Calculated properties

HSE06 hybrid DFT run on Fe2PCl, 2D form finished: calculated band gap = 0.00 eV
DFT (PBEsol) run on In6P5As (C222, orthorhombic), under biaxial strain of +1.2% in the (001) plane finished: calculated band gap = 0.26 eV
GLLB-SC run on BeHgS2 (R3m, rhombohedral) finished: calculated band gap = 1.85 eV
DFT-LDA run on NbZrS2Te2, sheet, -1.2% biaxial strain in its plane finished: calculated band gap = 0.00 eV
BLYP run on InCuO (Cmme, orthorhombic) finished: calculated band gap = 0.00 eV
DFT (PBE) run on Ti4Al3Ru (Im-3m, cubic) finished: calculated band gap = 0.00 eV
HSE06@PBE run on ordered Ga1.5Al0.5O3 (Cm, monoclinic) finished: calculated band gap = 4.16 eV [expt.: Ga1.5Al0.5O3 (alloy, monoclinic beta, C2/m): band gap = 5.15 eV (film, XPS energy loss onset)]
HSE06 hybrid DFT run on ZnCdCuO3 (P4mm) (remark: doubtful: a missing or small moment may come from starting with too little spin, or none) finished: calculated band gap = 0.00 eV
HSE06@PBE run on cubic CdTe, biaxially strained by +1.5% in the (001) plane, cell otherwise fixed finished: calculated band gap = 1.22 eV [expt.: unstrained CdTe (zinc blende, F-43m): band gap = 1.5 eV]
DFT-LDA run on GaIn2BN4 (Cm, monoclinic) finished: calculated band gap = 0.39 eV
DFT (PBE) run on ordered Ga0.75Al0.25Sb0.75As0.25 (Amm2, orthorhombic), under biaxial strain of +1.2% in the (001) plane (remark: doubtful: the gap is so narrow that the bands may be crossed or inverted) finished: calculated band gap = 0.04 eV
HSE06@PBE run on ordered In0.5GaAl0.5S3 (R3, rhombohedral) finished: calculated band gap = 2.03 eV
r2SCAN+D3(BJ) run on GaBP2 (P-4m2, tetragonal) finished: calculated band gap = 0.62 eV
HSE06@PBE run on WMoSe4 (P-6m2), -2% biaxial strain in the (0001) plane finished: calculated band gap = 1.39 eV [expt.: Mo0.5W0.5Se2 (monolayer, P63/mmc): optical gap = 1.57 eV (monolayer, 300 K, photoluminescence)]
HSE06 hybrid DFT run on YSc2In2N5 (Imm2), +1% biaxial strain in the (001) plane finished: calculated band gap = 2.08 eV
DFT (PBEsol) run on LaAlH6 (R-3m, rhombohedral), under biaxial strain of -0.5% in the (0001) plane finished: calculated band gap = 2.38 eV
DFT (PBEsol) run on TeMoN3F3 (Cm) finished: calculated band gap = 0.91 eV
PBEsol+D3(BJ) run on beta-Si3N4, initial space group P63/m finished: calculated band gap = 4.11 eV [expt.: Si3N4 (Fd-3m): band gap = 4.85 eV (powder, soft X-ray emission and absorption)]
HSE06@PBE run on calcite-type GaBO3 (R-3c), +3% biaxial strain in the (10-10) plane, other dimensions held finished: calculated band gap = 5.31 eV
r2SCAN meta-GGA run on FePd3 (P4/mmm, tetragonal), with the lattice vectors of FeCo3 finished: calculated band gap = 0.00 eV [expt.: unstrained FePd3 (Pm-3m): band gap = 0 eV (a metal, no gap)]
SCAN run on IrCu (P-6m2, hexagonal), with the lattice vectors of NiCu finished: calculated band gap = 0.00 eV
DFT (PBE) run on MnFeNiAl (F-43m) finished: calculated band gap = 0.00 eV
DFT (PBEsol) run on ScInN2 (R-3m), -1% biaxial strain in the (10-10) plane finished: calculated band gap = 1.80 eV
PBE0 run on SiTe2 (Ibam) (remark: doubtful: the step to a band edge, which was taken from another method's bands, may not hold here) finished: calculated band gap = 1.01 eV